With PET-OMAD-S (machine-learned potential), we obtain for Ta₃Ru (space group Pm3̄n) a longitudinal speed of sound in a polycrystal of 4.725 km/s, a transverse speed of sound in a polycrystal of 2.525 km/s and an elastic Debye temperature of 328.6 K.

Calculations on AgCu₂PSe₄ (space group I4̄2m) with r2SCAN yield a lowest optical phonon at the zone centre (negative if imaginary) of 20.70 cm⁻¹, a mean lattice thermal conductivity at 300 K of 0.890 W/(m K), a lattice thermal conductivity across the c axis at 300 K of 0.947 W/(m K), a lattice thermal conductivity along the c axis at 300 K of 0.777 W/(m K) and a mean lattice thermal conductivity at 300 K with a single isotope of each element of 0.891 W/(m K).

With PBEsol, we obtain for RuCoNiAl₃ (space group P4mm) (-2% equibiaxial strain in (110)) a volume of 11.8 Å³ per atom.

With DD-RSH-CAM+SOC, we obtain for BeHg₂MgTe₄ (space group I4̄) a calculated smallest direct gap of 1.497 eV.

Calculations on Sr₄O₂SBr₂ (space group C2/m) with r2SCAN yield a lowest optical phonon at the zone centre (negative if imaginary) of 36.62 cm⁻¹, a mean electronic relative permittivity of 3.364 and a long-wavelength refractive index (mean over directions) of 1.834.

With PBEsol, we obtain for L12 Pt₃Ag (+0.8% uniaxial strain parallel to [001]) a mean Fermi velocity of 4.311 10⁵ m/s, an energy relative to the unstrained cell of 0.363 meV/atom and a uniaxial stress, positive in tension of 0.977 GPa.

With HSE06, we obtain for Mg₃Zn₂Te₅ (space group I4̄m2) a calculated band gap of 2.63 eV.

Calculations on NaSe (space group Immm) with r2SCAN yield a volume of 24.8 Å³ per atom.

With rVV10, we obtain for 4Hb-TaS2 (space group P63/mmc) a volume of 19.8 Å³ per atom. Experiment gives TaS2 (Fmm2) a volume of 35.06 Å³/atom (diffraction).

Calculations on LuAu₂GaS₄ (space group I4̄) with r2SCAN (remark: without LO-TO splitting) yield a highest zone-center phonon frequency of 345 cm⁻¹.

Calculations on Al₂S₂ClBr (space group Cm) (+1.2% equibiaxial strain in (010)) with r2SCAN+D3(BJ) yield a lowest optical phonon at the zone centre (negative if imaginary) of 53.37 cm⁻¹.

Calculations on InAl₃P₂As₂ (space group R3m) (biaxially strained by +2% in the (0001) plane, cell otherwise fixed) with r2SCAN0 yield a calculated band gap of 2.95 eV.

Calculations on Fr₄Br₃I (space group Cmmm) with LC-ωPBE (remark: without LO-TO splitting) yield a highest zone-center phonon frequency of 76 cm⁻¹.

With BEEF-vdW, we obtain for Cs4AuCl3 (space group Pm-3m) a shear modulus (Hill average) of 5.46 GPa, a Young's modulus (Hill average) of 13.91 GPa, an elastic constant C11 of 23.98 GPa, an elastic constant C12 of 3.47 GPa, an elastic constant C44 of 3.48 GPa and a highest zone-centre vibration of the computed cell of 91.86 cm⁻¹.

Calculations on L12 Mn₃Pt (space group Pm3̄m) with HSE06 (remark: doubtful: the cells may differ in a second way, such as a distortion that only some of them made, so their differences needn't come from the stated change; without LO-TO splitting) yield a highest zone-center phonon frequency of 257 cm⁻¹.

With BEEF-vdW, we obtain for NaAg₃Sr₂S₄ (space group Cm) a calculated band gap of 1.24 eV.

With r2SCAN, we obtain for CsRb3Pd2H8 (space group P-4) a volume of 22.0 Å³ per atom.

With GW (G0W0 from r2SCAN), we obtain for Ba₂Sr₂P₂O (space group I4/mmm) (biaxially strained by +2% in the (001) plane, cell otherwise fixed) a calculated band gap of 1.58 eV.

Calculations on K₂HfNbO₆ (space group Fm3̄m) with LDA yield a density of states within about 0.2 eV of the Fermi level of 0.491 states/eV per atom.

Calculations on InGa₂Al (space group Pmmm) with r2SCAN yield a lattice constant a of 2.993 Å, a lattice constant b of 3.071 Å, a lattice constant c of 8.589 Å, a density of 5.916 g/cm³ and a mean distance to the nearest neighbour of 2.827 Å.

With PBEsol, we obtain for InAl3N2As2 (space group P3m1) (at 20 GPa) a density of states within about 0.2 eV of the Fermi level of 0.101 states/eV per atom.

Calculations on ScZn₃InO₆ (space group R3m) (at 2 GPa) with PBEsol yield a static dielectric constant of 12.5.

With PET-OMat-S (machine-learned potential), we obtain for WRhO4 (space group Cmmm) (remark: doubtful: it relaxed to a cell whose proportions differ from the given one's by over 8%) a bulk modulus of 227 GPa.

Calculations on CTiV (space group P3̄m1) (superlattice with a 2 + 2 repeat) with r2SCAN yield a volume of 11.9 Å³ per atom.